Simulation summary

## CsCaLaCl<sub>6</sub> (#149), on the lattice of CsCaLaBr6
r2SCAN meta-GGA results
mean nearest-neighbor separation: 2.920 Å
mean distance between the chlorine site and the 2 closest atoms: 2.821 Å

## LiNbOsPb (#216), on the lattice of LiNbOsSn
N12 results
remark: without LO-TO splitting
highest phonon wavenumber at q = 0 (without LO–TO splitting): 436 cm-1

## VNi<sub>5</sub> (#65)
DFT (PBEsol) results
remark: without LO-TO splitting
highest phonon wavenumber at q = 0 (without LO–TO splitting): 289 cm-1

## VPbO<sub>2</sub> (#166), -2% uniaxial strain along [11-20]
HSE06 hybrid DFT results
mean atomic volume: 14 Å^3/atom

## BaRh<sub>2</sub>Sb (#166)
SG4 results
DOS within ~0.2 eV of E<sub>F</sub>: 0.422 states/eV per atom
⟨v<sub>F</sub>⟩: 4.223 10⁵ m/s

## Fe<sub>7</sub>Co (#166)
SevenNet-l3i5 (machine-learned potential) results
remark: without LO-TO splitting
highest phonon wavenumber at q = 0 (without LO–TO splitting): 244 cm-1

## MgC<sub>2</sub> (magnesium acetylide) (#12)
HSE06 hybrid DFT results
remark: without LO-TO splitting
highest phonon wavenumber at q = 0 (without LO–TO splitting): 1982 cm-1

## MoN<sub>2</sub> (molybdenum dinitride) (#194), +2.4% uniaxial strain along [1-100]
PBEsol on HSE06 bands with spin–orbit coupling results
isotropically averaged hole mobility (T = 300 K): 5878 cm²/Vs
longitudinal hole mobility μ<sub>h</sub> (along the stress, T = 300 K): 5608 cm²/Vs
mean hole mobility transverse to the applied stress at 300 K: 6013 cm²/Vs

## Tl<sub>3</sub>TeBr (#12)
rVV10 results
enthalpy of formation: -0.5 eV/atom

## HfRhP (F-43m)
HSE06 hybrid DFT results
computed minimum direct band gap: 1.553 eV

## ordered Ba<sub>0.5</sub>Ca<sub>0.5</sub>WO<sub>4</sub> (#82)
WC results
remark: doubtful
hole effective mass (harmonic mean over directions): 2.342 m0

## CsAuMgTe<sub>2</sub> (#67), +3% biaxial strain in the (010) plane, other dimensions held
HSE06 hybrid DFT results
computed VBM–CBM gap: 2.9 eV

## ordered Sr<sub>0.5</sub>Ca<sub>0.5</sub>S (#123), +3% biaxial strain in the (001) plane
DFT (PBEsol) results
mean atomic volume: 26 Å^3/atom

## Mg2VO4 (C2/m)
OFR2 results
magnetic moment per atom: 0.1 μB/atom

## Mg2HfTiO6 (R3), +0.75% uniaxial strain along [0001]
r²SCAN-L results
E<sub>strained</sub> − E<sub>unstrained</sub>: 0.365 meV/atom
σ (uniaxial, tension positive): 1.828 GPa

## NbAl2C2 (R-3m)
PET-OMAD-S (machine-learned potential) results
enthalpy of formation: -0.2 eV/atom

## Mo<sub>6</sub>Sn<sub>2</sub>O (#225)
SG4 results
DOS within ~0.2 eV of E<sub>F</sub>: 0.855 states/eV per atom

## HfPt2S5Se (P3m1)
DFT-LDA results
computed VBM–CBM gap: 0.0 eV

## Ca<sub>3</sub>Ag<sub>2</sub>Ga (#123)
DFT-LDA results
mean atomic volume: 23 Å^3/atom

## ordered NbGa<sub>0.5</sub>Al<sub>1.5</sub> (#166)
DFT-LDA results
mean atomic volume: 15 Å^3/atom

## ordered In<sub>0.5</sub>Al<sub>0.25</sub>Ga<sub>0.25</sub>Te (#8)
HSE06 hybrid DFT results
mean Al–neighbor distance (4 nearest neighbors): 2.629 Å
mean Ga–neighbor distance (4 nearest neighbors): 2.644 Å

## ZrPtO<sub>4</sub> (#109)
DFT (PBEsol) results
computed minimum direct band gap: 1.099 eV

## RbSnSb (R3m)
PBEsol on HSE06 bands with spin–orbit coupling results
directionally averaged electron mobility at 300 K: 2617 cm²/Vs
electron mobility (⊥ c, 300 K): 3171 cm²/Vs
c-axis electron mobility at 300 K: 1510 cm²/Vs
isotropically averaged hole mobility (T = 300 K): 332.4 cm²/Vs
hole mobility in the ab plane at 300 K: 208.3 cm²/Vs
c-axis hole mobility at 300 K: 580.8 cm²/Vs

## AlN (aluminum nitride) (#160)
HSE06 hybrid DFT results
computed VBM–CBM gap: 5.1 eV
observed: AlN (wurtzite, P63mc): band gap 6.0 eV (300 K)

## Lu<sub>6</sub>In<sub>2</sub>O (#225)
r2SCAN meta-GGA results
remark: doubtful: the result may have an error that comes from the set-up or the analysis
G<sub>H</sub>: 42.57 GPa
polycrystalline Young's modulus (Hill): 107.5 GPa
c<sub>11</sub>: 117.5 GPa
c<sub>12</sub>: 54.14 GPa
c<sub>44</sub>: 51.86 GPa

## B2 TiCo (Pm-3m), +1% biaxial strain in the (110) plane
DFT (PBEsol) results
mean atomic volume: 13 Å^3/atom

## beta-strontium cyanamide (#166)
DFT (PBEsol) results
mean atomic volume: 17 Å^3/atom
observed: volume 17.12 Å³/atom (293 K, diffraction)

## ordered ScCuGe<sub>0.5</sub>Sn<sub>0.5</sub> (#156)
PET-OMAD-S (machine-learned potential) results
bulk modulus K: 98 GPa

## ordered Mg<sub>0.5</sub>Hg<sub>0.5</sub>SiAs<sub>2</sub> (#82)
r2SCAN meta-GGA results
Debye temperature from elastic constants: 297.6 K

## LuAuOSe (#67)
r²SCAN+SOC results
CBM effective mass: 0.84 m0

## Ba<sub>2</sub>AgCuSb<sub>2</sub> (#187)
HSE06 hybrid DFT results
computed VBM–CBM gap: 0.5 eV

## Sn<sub>6</sub>SiO<sub>8</sub> (#216)
HSE06+BSE results
E<sub>B</sub> of the lowest-lying direct exciton: 0.390 eV